DFT results

monoclinic ordered SnS0.25Se0.5Te0.25 (space group Pm, no. 6); rev-vdW-DF2; orientationally averaged effective hole mass (harmonic average) 0.260 m_0
rhombohedral Bi3SbTe6 (space group R3m, no. 160), (001) in-plane biaxial strain of -1%; PET-OMat-S+D3(BJ) (machine-learned potential); strain energy per atom 1.006 meV atom⁻¹; ⟨σ_∥⟩ (tension positive) -0.481 GPa
CuGaBr4, 2D sheet, strained +1% along both in-plane axes; DFT (PBEsol); electron affinity χ 4.63 eV
cubic AuSb2 (space group Fm-3m, no. 225); DFT (PBEsol); calculated VBM–CBM gap 0.00 eV [lab value: AuSb2 (Pa-3): band gap = 0 eV (a metal, no gap)]
tetragonal ordered Hf0.5Zr0.5O2 (space group P-4m2, no. 115), ε_[001] = -2%, uniaxial; r2SCAN meta-GGA; calculated smallest valence-to-conduction band gap at the same k-point 4.598 eV
tetragonal ordered CaSe0.25Te0.75 (space group P-4m2, no. 115); r2SCAN meta-GGA; orientationally averaged effective hole mass (harmonic average) 1.468 m_0
hexagonal ZnSiN2 (space group P-6m2, no. 187); PET-MAD-S 1.6 (machine-learned potential); mean atomic volume 11.9 A^3/atom
trigonal BeZn3Te4 (space group P3m1, no. 156), [1-100], [0001] shear strain component = +1.8%; PET-OMat-S (machine-learned potential) (remark: without LO-TO splitting); top zone-centre optical mode 450 cm^-1